Calculations on Fe3Pt (Pm-3n, No. 223) with r²SCAN yield a maximum on-site magnetic moment of 3.05 μ_B, a volume magnetization μ_0M of 2.06 T, a magnitude of the spin polarization at the Fermi level of 50 % and an energy of the lowest non-ferromagnetic order relative to the ferromagnetic state of 243 meV per magnetic atom. In experiments on Fe0.75Pt0.25 (Pm-3m), the saturation moment per atom is 2.15 μB. In experiments on Fe3Pt (Cu3Au type, Pm-3m), the ordered moment is 2.7 μB (for Fe, 4.2 K, atomically ordered).

Calculations on LiSr8Cu3(AsO4)7(ClO4) (P1, No. 1) with r2SCAN+U yield a maximum on-site magnetic moment of 0.70 μ_B, a volume magnetization μ_0M of 0.00 T and an energy of the lowest non-ferromagnetic order relative to the ferromagnetic state of -9.2 meV per magnetic atom.

With r2SCANh, we obtain for Mg10Mn3O16 (C2/m, No. 12) a maximum on-site magnetic moment of 2.59 μ_B, a volume magnetization μ_0M of 0.00 T and an energy of the lowest non-ferromagnetic order relative to the ferromagnetic state of -2 meV per magnetic atom.

With r²SCAN, we obtain for Ti4NbSe8 (P-3m1, No. 164) a maximum on-site magnetic moment of 0.99 μ_B, a volume magnetization μ_0M of 0.11 T, a magnitude of the spin polarization at the Fermi level of 38 % and an energy of the lowest non-ferromagnetic order relative to the ferromagnetic state of 10 meV per magnetic atom.

Calculations on Ca4ReN4 (P-1, No. 2) with r²SCAN yield a maximum on-site magnetic moment of 0.16 μ_B, a volume magnetization μ_0M of 0.00 T and an energy of the lowest non-ferromagnetic order relative to the ferromagnetic state of -24 meV per magnetic atom.

Calculations on Ni3Al9O16 (P1) with r²SCAN (remark: the magnetic order is undecided) yield a maximum on-site magnetic moment of 1.60 μ_B and a volume magnetization μ_0M of 0.04 T.

With r²SCAN, we obtain for Ag8MgAl7O16 (C2/m) (remark: the magnetic order is undecided) a maximum on-site magnetic moment of 0.07 μ_B, a volume magnetization μ_0M of 0.03 T, a magnitude of the spin polarization at the Fermi level of 45 % and an energy of the lowest non-ferromagnetic order relative to the ferromagnetic state of 1 meV per magnetic atom.

With r2SCAN+U, we obtain for TiVO4 (C2/m) a maximum on-site magnetic moment of 0.79 μ_B and an energy of the lowest non-ferromagnetic order relative to the ferromagnetic state of 2 meV per magnetic atom.

Calculations on Co2GaGe (Pmn21) with r²SCAN yield a maximum on-site magnetic moment of 1.32 μ_B, a volume magnetization μ_0M of 0.00 T, a magnitude of the spin polarization at the Fermi level of 0.00 % and an energy of the lowest non-ferromagnetic order relative to the ferromagnetic state of -7 meV per magnetic atom.

With r²SCAN, we obtain for Fe3(BO3)2 (Pnnm, No. 58) a maximum on-site magnetic moment of 3.42 μ_B, a volume magnetization μ_0M of 0.00 T and an energy of the lowest non-ferromagnetic order relative to the ferromagnetic state of -18 meV per magnetic atom.

With HSEsol, we obtain for LuSc22MoSe24S24 (P1, No. 1) (remark: the magnetic order is undecided) a maximum on-site magnetic moment of 1.87 μ_B and a volume magnetization μ_0M of 0.02 T.

With r2SCAN+U, we obtain for vanadium(II) phosphate (V3(PO4)2) (P21/c, No. 14) (remark: the magnetic order is undecided) a maximum on-site magnetic moment of 2.28 μ_B, a volume magnetization μ_0M of 0.23 T and an energy of the lowest non-ferromagnetic order relative to the ferromagnetic state of -34 meV per magnetic atom.

With r²SCAN, we obtain for Sr3Ru2O7 (Ccce) (remark: the magnetic order is undecided) a maximum on-site magnetic moment of 1.12 μ_B, a volume magnetization μ_0M of 0.30 T, a magnitude of the spin polarization at the Fermi level of 100 % and an energy of the lowest non-ferromagnetic order relative to the ferromagnetic state of 1 meV per magnetic atom.

Calculations on ZnMo2O4 (C2/c, No. 15) with r²SCAN yield a maximum on-site magnetic moment of 0.76 μ_B, a volume magnetization μ_0M of 0.00 T and an energy of the lowest non-ferromagnetic order relative to the ferromagnetic state of -76 meV per magnetic atom.

Calculations on Cr2IrNb3O12 (I41md) with r2SCAN+U yield a maximum on-site magnetic moment of 2.41 μ_B, a volume magnetization μ_0M of 0.00 T and an energy of the lowest non-ferromagnetic order relative to the ferromagnetic state of -2 meV per magnetic atom.

Calculations on Ni4VW3O16 (P2, No. 3) with r²SCAN yield a maximum on-site magnetic moment of 1.53 μ_B, a volume magnetization μ_0M of 0.33 T, a magnitude of the spin polarization at the Fermi level of 74 % and an energy of the lowest non-ferromagnetic order relative to the ferromagnetic state of 7 meV per magnetic atom.